{"formula": "NbHfN₂", "sg": "#187", "xc": "DFT-PBE", "lattice constant a [Å]": 3.049, "lattice constant c [Å]": 5.551, "density [g/cm³]": 11.12, "mean distance to the nearest neighbour [Å]": 2.231, "shortest distance between two atoms [Å]": 2.219}
{"formula": "SiGe7", "sg": "P-43m", "xc": "Tersoff (force field)", "bulk modulus [GPa]": 78}
{"formula": "Hf₃S₄Se₂", "sg": "#164", "case": "Cuᵢ (q = 0), 36-atom cell, from the pure elements", "xc": "PET-OMat-S+D3(BJ) (machine-learned potential)", "defect formation energy [eV]": 0.33}
{"formula": "AlGaO₃", "sg": "#8", "xc": "HSEsol", "calculated band gap [eV]": 4.76, "measured": "AlGaO3 (alloy, R-3c): band gap 6.45 eV (film, XPS energy-loss onset)"}